DFT results

* Sr8Hf7ZrN16 (space group C2/m), (13-1) surface: r²SCAN surface energy γ 1.0 J/m2
* ZnAs2 (space group P-3m1, no. 164): r²SCAN+rVV10 D_calc 6.41 g/cm³, decomposition energy (negative if stable) 302 meV/atom, E_coh 2.50 eV/atom, DOS at the Fermi level 0.35 per eV per atom [measured: ZnAs2 (orthorhombic): density = 5.08 g/cm³]
* V2Fe3Ge (space group P63/mmc): r²SCAN maximum atomic magnetic moment μ_max 2.48 μB, magnetisation μ0M 0.00 T, unsigned degree of spin polarisation at EF 0.00 %, ferromagnetic stabilization energy relative to the lowest competing magnetic order -21 meV per magnetic atom
* LaMoO4 (space group P21/c): r²SCAN D_calc 6.18 g/cm³, decomposition energy (negative if stable) 75 meV/atom, E_coh 6.33 eV/atom
* Ni7Si (space group Fm-3m): r²SCAN shear modulus μ 108 GPa, Young's modulus E 279 GPa
* WTeO6 (space group P2_1/c, no. 14): HSE06 theoretical Eg 3.4 eV
* LaTmO3 (space group Pnma, no. 62): a search for hops corrected in HSE06 (with a learned potential, which alone relaxed some or all structures) HSE06 migration barrier of interstitial Cu along the lowest-energy path 0.317 eV
* Pr2RuIrSi2 (space group P-4m2, no. 115): r²SCAN V/N 21 Å³ per atom
* calcite-type AlBO3: HSE06 V/N 8 Å³ per atom [measured: volume = 7.91 Å³/atom (diffraction)]
* Cu2HgSiTe2Se2 (space group C2, no. 5): r²SCAN ΔEf -0.2 eV/atom
* Mg2TeS (space group I-42d, no. 122): HSEsol theoretical Eg 3.3 eV
* MoSi (space group P2_13, no. 198): r²SCAN theoretical Eg 0.0 eV
* InSiTe3 (0001) surface (space group P-31m, no. 162): band alignment in G0W0 (on r²SCAN's bands) quasiparticle ionisation energy (IE) from G_0W_0 6.01 eV, one-shot GW electron affinity at the most stable facet 4.94 eV
* Pt2CdSb (space group Pbcm, no. 57): HSE06 with spin-orbit coupling HSE06 band gap reduction due to spin-orbit coupling 0.00 eV
* PSBr (space group P2_1/c, no. 14): r²SCAN+rVV10 magnetic moment per atom 0.0 μ_B/atom
* Bi2GeS4 (space group R-3m, no. 166): r²SCAN+rVV10 B0 40 GPa